DFT results

TiSi in Cmcm, (010) surface, 14.0 Å film by vdW-DF2 → surface energy σ 1.55 J/m²
V3GaC2 in P63/mmc, Sn substituting for Ga, 1 in 8 by DFT (PBEsol) → density of states N(E) averaged over approximately EF ± 0.4 eV 0.560 states/eV per atom
Cu2Ag7 in P-1, (1 0 0) surface, 9.3-Å-thick slab by MACE-MPA-0 (machine-learned potential) → surface energy σ 0.89 J/m²
V4AuC3 in P63/mmc by PET-OMat-S (machine-learned potential) → incompressibility 214 GPa
Cu2Pt3 in P4/m by BEEF-vdW → density of states N(E) averaged over approximately EF ± 0.2 eV 0.984 states/eV per atom
Cu2SiTe3 in Imm2, (1 0 0) surface, 6.3-Å-thick slab by hybrid DFT (HSE06) (remark: doubtful: it includes the strain energy of another functional's geometry) → surface energy σ 0.33 J/m²
Sn3RhLa in I4mm, neutral B_{i} defect, 25-site supercell by DFT (r2SCAN) → maximum host-atom displacement 0.745 angstrom
Pb2SeTe in Pmn21, (100) surface, 11.1 Å film by DFT (r2SCAN) → surface energy σ 0.35 J/m²
Mg2Ca6N in Fm-3m, (1 1 1) surface, 17.7-Å-thick slab by HSEsol → electron work function 3.30 eV
MgSr2S3 in P-3m1, (10-10) surface, 7.0-Å-thick slab by hybrid DFT (HSE06) → calculated direct band gap 3.202 eV
TiK3Cl6 in R-3 by DFT (r2SCAN) → average volume per atom 29.4 Å³ per atom
Li3SbS3 in R-3, Mg_{Sb} defect, on 1 of 4 sublattice sites by hybrid DFT (HSE06) → calculated largest gap near EF 2.083 eV, calculated E_gap (HOMO-LUMO) 0.449 eV, net μ_spin per cell 0.981 μ_B, maximum spin magnetic moment on a single atom 0.153 μ_B
CdInPSe, (11-20) film, about 8 Å thick (on the ordered crystal's own axes), with As for the outermost P by DFT (PBEsol) → mean NN distance 2.554 angstrom, thickness between the outermost atoms 7.030 angstrom, separation between a replacement atom and the closest atom in the rest of the thin film 2.572 angstrom
Ni2TiSi6 in P-3m1 by HSEsol → calculated band-gap energy 0.00 eV
orthorhombic SnMgN2, (1 0 0) surface, 8.9-Å-thick slab by DFT-LDA → calculated direct band gap 0.455 eV [measured: bulk SnMgN2 (alloy, Fm-3m): band gap = 2.3 eV]
Ni4Ti3Si4 in C2/m, Zr_{Ti} defect (6-fold site), on 1 of 9 sublattice sites by hybrid DFT (HSE06) → calculated E_gap (HOMO-LUMO) 0.000 eV
Al8Si in I4/mmm, (1 0 1) surface, 3.6-Å-thick slab by DFT (r2SCAN) (remark: doubtful) → density of states N(E) averaged over approximately EF ± 0.2 eV 0.656 states/eV per atom
RuSnSr2O6 in C2/m by DFT-LDA → density of states N(E) averaged over approximately EF ± 0.4 eV 0.410 states/eV per atom, spin polarisation near the Fermi level -64.88 %, maximum spin magnetic moment on a single atom 1.348 μ_B
SrRh2Ga2 in I4/mmm by HISS+SOC → calculated band-gap energy 0.00 eV
Fe3Ge in Pm-3m by EV93 → density of states N(E) averaged over approximately EF ± 0.2 eV 0.687 states/eV per atom, average band velocity magnitude at EF 2.769 10⁵ m/s, spin polarisation near the Fermi level -41.46 %, maximum spin magnetic moment on a single atom 2.215 μ_B [measured: ordered moment = 2.2 μB (for Fe, magnetization and Mossbauer spectroscopy)]
SnVNbTi in F-43m, (1 1 0) surface, 6.8-Å-thick slab by SevenNet-l3i5 (machine-learned potential) → surface energy σ 1.22 J/m²
Fe3CoNi6 in P21/m by PET-OMat-S (machine-learned potential) → incompressibility 169 GPa
D024 Pt3Ti, Cu_{Pt} defect (site 2 of 2), on 1 of 24 sublattice sites by DFT-LDA → density of states N(E) averaged over approximately EF ± 0.4 eV 0.578 states/eV per atom
Mo5NbTa4 in P4/mmm, (1 1 0) surface, 4.5-Å-thick slab by DFT (r2SCAN) → surface energy σ 2.92 J/m²